Formula & Symmetry & Case & Method & Theoretical energy band gap [eV] & lab value \\
\hline
ordered In$_{0.2}$Ga$_{0.8}$As$_{0.2}$Sb$_{0.8}$ & #160 & - & PBE & 0.00 & - \\
ScPb$_{2}$NbO$_{6}$ & #25 & +0.8% strain applied along the [010] axis & PBEsol & 2.33 & unstrained ScPb2NbO6 (alloy, Pm-3m): band gap = 3.2 eV (optical absorption edge) \\